DFT results

SrCd₂P₂ (strontium cadmium phosphide) [P3̄m1, no. 164], start: r²SCAN by GW (G0W0@r2SCAN) -> calculated band-gap energy 1.50 eV [experimental value: band gap 1.29 eV (a direct gap, at 298 K, by photoluminescence, on a powder)]
ZrTi₄Be₅ intermetallic [P4/mmm, no. 123] by r²SCAN -> modulus of rigidity 80 GPa, Young's modulus E 198 GPa
Th₄Ru₇Sb₆ (thorium ruthenium antimonide) [Im3̄m, no. 229] by r2SCAN+rVV10 -> formation energy from the elements -0.68 eV atom⁻¹
strontium nitride (Sr₃N₂) [Ia3̄, no. 206], neutral vacant N site (VN) by r²SCAN -> ΔM_tot per vacancy 0.00 Bohr magnetons
(001)-oriented Hg₄CdTeSe₄ surface [I4̄m2, no. 119] by the study of adsorption in HSE06+D4 (starting from r2SCAN+rVV10's structures) (remark: on one of two sides that nearly tie) -> adsorption energy E_ads of CO calculated using HSE06 with the D4 dispersion correction -0.18 eV
chalcopyrite CuAlS2 [I-42d] by an optimally tuned hybrid (PBE-based) -> tuned amount of Fock exchange in the short range 26.6 %, spread of the Wannier function used for tuning 2.94 Å²
MnNi₃Ga intermetallic [C2/c, no. 15], (110) surface plane by r²SCAN -> work function 4.53 eV
Ca₂LaTaO₆ (calcium lanthanum tantalum oxide) [Pc, no. 7] by r2SCAN+rVV10 -> magnetization M 0.00 μ_B/atom
NaCaYF₆ (sodium calcium yttrium fluoride) [P3, no. 143], (112̄0) surface plane by r²SCAN -> surface energy per unit area 0.84 J/m2
RbTbSe₂ (rubidium terbium selenide) [R3̄m, no. 166] by r2SCAN+rVV10 -> density 5.52 g/cc, formation energy with respect to competing phases -186 meV atom⁻¹
ZrCu₆Si₂ (zirconium copper silicide) [P4/mmm, no. 123], (112) surface plane by r²SCAN -> work function 4.66 eV
Ti₉SnO₂₀ (titanium tin oxide) [C2/m, no. 12], Ta incorporated on the Ti sublattice (TaTi) by r2SCAN, against HSE06's band edges -> E_C − E_D 0.23 eV, trap depth of the deepest defect level, relative to the nearest band edge 0.23 eV
praseodymium indate (PrInO₃) [Pnma, no. 62] by r2SCAN for the defects, against the other code's G0W0 band edges -> p-type Fermi-level pinning energy relative to the G₀W₀ valence band maximum 1.09 eV, n-type doping limit below the G0W0 CBM 0.23 eV
Fe₅B₃ (iron boride) [I4/mcm, no. 140], u: 6.6, double counting: fixed, kelvin: 300 by r2SCAN+DMFT at 300 K with U = 6.6 eV and a fixed double counting, paramagnetic -> paramagnetic DMFT band gap 0.0 eV
YZr₃Ir₂ intermetallic [Pmc2₁, no. 26] by r²SCAN -> average volume per atom 21.4 Å³ per atom
Li3Nd2(BO3)3 [P21/c] by r²SCAN -> bulk modulus 111 GPa
Zr₅Al₃ intermetallic [I4/mcm, no. 140] by r²SCAN -> modulus of rigidity 58 GPa, Young's modulus E 147 GPa
KIn2Sb2 [C2/m] by r2SCAN+rVV10 (remark: with spin-orbit coupling) -> formation energy with respect to competing phases 41 meV atom⁻¹
Hf3Ni5 [Cmcm], (310) surface, no spin by r²SCAN -> surface energy per unit area 2.21 J/m2
Co₄Ni₃ intermetallic [P6₃/m, no. 176], H interstitial defect (Hᵢ) by r²SCAN -> single-atom hydrogen binding energy in the host -0.20 eV, volume change on inserting one H atom 2.5 Å3, total magnetic moment of the cell with one extra H atom relative to the pristine cell -0.22 Bohr magnetons, drop in the cell's total magnetization with one H atom added 0.22 Bohr magnetons
Tl2HfTe3 [P21/m], (001) surface by r²SCAN -> ionization energy 3.95 eV
Ta₆S (tantalum sulfide) [P1̄, no. 2], Au interstitial defect (Auᵢ) by r²SCAN -> total magnetic moment of the cell with one extra Au atom relative to the pristine cell 0.00 Bohr magnetons
SrZn(CO₃)₂ [R3̄, no. 148] by r²SCAN -> magnetization M 0.00 μ_B/atom
rhodium monohydride (RhH) [Fm3̄m, no. 225] by r²SCAN -> density 10.63 g/cc, cohesive energy of the solid 3.84 eV atom⁻¹, total density of states (TDOS) at E_F 0.50 per eV per atom